Simulation summary

Compound, Method, "Bulk modulus at 300 K (Reuss average, r2SCAN+U) [GPa]", experimental value
scheelite lutetium orthovanadate, "r2SCAN+U, Reuss's bound at 300 K", 158.6, "LuVO4 (I41/amd): bulk modulus 147 GPa (powder, high-pressure X-ray diffraction in methanol-ethanol)"